Computed values

1. SrLu$_{2}$S$_{2}$H$_{4}$ (space group I4/mmm, #139), -0.5% [100] uniaxial strain: DFT-HSE06 (remark: without LO-TO splitting) maximum zone-center phonon frequency (no LO-TO splitting) 1136 cm^-1
2. BaHfV$_{2}$O$_{8}$ (space group P-3m1, #164): DFT-r2SCAN lowest optical phonon frequency at Γ (imaginary shown as negative) 23.96 cm^-1, direction-averaged optical dielectric constant 3.616, long-wavelength refractive index n$_{∞}$ averaged over polarisation directions 1.901, refractive index difference n$_{e}$ − n$_{o}$ -0.072
3. wurtzite GaP (space group P63mc), at 0.5 GPa: SevenNet-0 (machine-learned potential) mean atomic volume 20.7 A^3/atom [observed: GaP (F-43m) at ambient pressure: volume = 20.24 Å³/atom (diffraction)]
4. Y2H2ClI3 (space group P3m1): HSE06+D3 computed energy band gap 3.97 eV